Calculated properties

MoW<sub>3</sub>S<sub>8</sub>, 2D form by LAK -> electron affinity 3.93 eV
germanium telluride, 2D form by PW91 -> electron affinity 3.36 eV
MgSnCS (R3m), (11-20) surface, 3.8 Å film by PBE+D3 -> electron affinity 4.33 eV
orthorhombic iron diselenide, (010) surface plane, thickness t = 14.5 Å by r2SCAN+rVV10 (remark: doubtful) -> electron affinity 4.89 eV
K2MgMnF6 (C2/m), (110) surface, 12.4 Å film by HSE03 -> electron affinity 0.91 eV
Ge<sub>2</sub>SSe (Pmc2<sub>1</sub>, orthorhombic), 2D form, number of layers: 4 by SCAN (remark: doubtful) -> electron affinity 3.98 eV
PdPtS<sub>2</sub>, thin (100)-oriented layer, approximately 9 Å in thickness, {101}-oriented with respect to the parent tetragonal axes by PBE -> electron affinity 5.22 eV
Li4Cl3Br (R-3m), (11-20) surface, 3.7 Å film by PBE -> electron affinity 1.92 eV
MgZnO2, (001) film, about 9 Å thick ({100} on the underlying cubic axes), with Sn for the outermost Zn by PBE -> electron affinity 2.70 eV
rock-salt barium telluride, (110) surface plane, thickness t = 4.9 Å by HSE06 -> electron affinity 1.79 eV [experiment: BaTe (cubic, Fm-3m): electron affinity = 1.43 eV (298 K)]
BaSrF2I2 (P21/m), (010) surface, 4.6 Å film by PBEsol -> electron affinity 1.87 eV
CaI2 (Pnnm), (001) surface, 6.8 Å film by LDA -> electron affinity 2.67 eV
NaCuO2 (C2/m), (010) surface, 6.9 Å film by r2SCAN -> electron affinity 3.47 eV
tungsten sulfoselenide (C2/m, monoclinic), 2D form, number of layers: 3 by PBE+D3(BJ) -> electron affinity 3.86 eV
2H-aluminum phosphide, (10-10) surface plane, thickness t = 13.4 Å by AM05 -> electron affinity 3.77 eV
GaAl2P3, (010) film, about 12 Å thick ({110} on the underlying cubic axes) by LAK -> electron affinity 4.07 eV
rutile GeO2 (P42/mnm), (100) surface, 6.6 Å film by PBEsol -> electron affinity 6.19 eV
stolzite (lead tungstate), (001) surface plane, thickness t = 12.3 Å by HSE06@PBE -> electron affinity 3.53 eV
Al5N2P2As (R3m), (11-20) surface, 3.6 Å film by r2SCAN -> electron affinity 3.49 eV
2H-tin disulfide (P-3m1, trigonal), 2D form, number of layers: 4 by PBE+D3(BJ) -> electron affinity 5.23 eV [experiment: SnS2 (P-3m1): electron affinity = 4.16 eV (single crystal, 300 K, slight surface contamination, possible band bending, XPS and IPES)]
HZO, thin (010)-oriented layer, thickness: approx. 10 Å, indexing: ordered cell by HSE06@PBE -> electron affinity 3.09 eV
wurtzite AlN (P63mc), (11-20) surface, 4.7 Å film by SCAN -> electron affinity 3.15 eV [experiment: AlN (wurtzite, P63mc): electron affinity = 1.9 eV (298 K)]
BiSbSeTe2 (Cm), (010) surface, 4.3 Å film by PBEsol -> electron affinity 3.65 eV
indium antimonide, (110) surface plane, thickness t = 11.7 Å by revPBE -> electron affinity 3.87 eV [experiment: electron affinity = 4.59 eV (single crystal, (110) face, photoelectric threshold minus gap)]
α-germanium selenide (Pnma, orthorhombic), 2D form, number of layers: 3 by HSE06 -> electron affinity 3.44 eV [experiment: GeSe (Pnma): electron affinity = 4.27 eV (ionisation energy less the band gap)]
BiSbSe<sub>2</sub>Te (R3m, rhombohedral), 2D form, 1 layer thick by r2SCAN+D3(BJ) -> electron affinity 4.62 eV
NaHFCl (R3m), (11-20) surface, 10.2 Å film by PBE -> electron affinity 2.14 eV
ZnSnSb2 (I-42d), (110) surface, 8.9 Å film by optB88-vdW -> electron affinity 4.45 eV
Ga2TeSe (Cm), sheet, 2 layers by PBE+D3 (remark: doubtful) -> electron affinity 3.89 eV
gallium phosphide, (110) surface plane, thickness t = 17.3 Å by MS2 -> electron affinity 4.29 eV [experiment: electron affinity = 3.74 eV ((110) face, photoemission ionisation energy less the band gap)]
SnGe<sub>4</sub>STe<sub>4</sub> (R3m, rhombohedral), (11-20) surface plane, thickness t = 4.2 Å by WC -> electron affinity 3.88 eV
B<sub>2</sub>NAs (Cm, monoclinic), (010) surface plane, thickness t = 8.4 Å by PBEsol -> electron affinity 4.32 eV